AgPd2FeO4 (space group C2/m, no. 12); CHGNet 0.3.0 (machine-learned potential); shear modulus (Hill average): 22.33 GPa; Young's modulus (Hill average): 60.62 GPa; Poisson's ratio (Hill average): 0.357; longitudinal speed of sound in a polycrystal: 3.916 km/s; transverse speed of sound in a polycrystal: 1.846 km/s; elastic Debye temperature: 256.9 K
MnCoOS (space group Cm, no. 8); PBE; formation energy: -0.7 eV/atom
antiperovskite Ca3SbN, -1% axial strain in the [110] direction; PBEsol; volume: 22 Å³/atom [measured: unstrained Ca3SbN (Pm-3m): volume 22.87 Å³/atom (diffraction)]
RuNbO4 (space group Cmmm); PBE; formation energy: -1.8 eV/atom
ordered Mo0.75W0.25S2 (space group Imm2, no. 44); SCAN (remark: doubtful: it includes the strain energy of another functional's geometry); formation energy: -0.9 eV/atom
GePb3C3Sn (space group P3m1); rVV10; volume: 22 Å³/atom
ZnSiN2 (zinc silicon nitride) (space group R-3m, no. 166); PBEsol (remark: doubtful); formation energy: -0.5 eV/atom
NiAu4 (space group Im-3m, no. 229); PBEsol; density of states within about 0.2 eV of the Fermi level: 0.694 states/eV per atom
Fe2CoMn (space group R3m), on the lattice of Fe2CoPt; BLYP; density of states within about 0.2 eV of the Fermi level: 1.134 states/eV per atom; mean Fermi velocity: 2.567 10⁵ m/s; spin polarisation near the Fermi level: -29.85 %; largest spin moment on one atom: 2.920 μB
GeSi2O6 (space group C2, no. 5), (001)-plane biaxial strain: +2%; r2SCAN (remark: doubtful); hole mass (harmonic mean over directions): 3.304 m_e
V3Al2N (space group P4132), +3% biaxial strain in the (001) plane, other dimensions held; MACE-MPA-0 (machine-learned potential); energy relative to the unstrained cell: 31.89 meV/atom; mean in-plane stress, positive in tension: 13.01 GPa
Ti2MoPtSi4 (space group Pm), at 16 GPa; PBEsol; longest distance from Si to its first shell of neighbours: 2.901 Å; change in volume: -8.743 %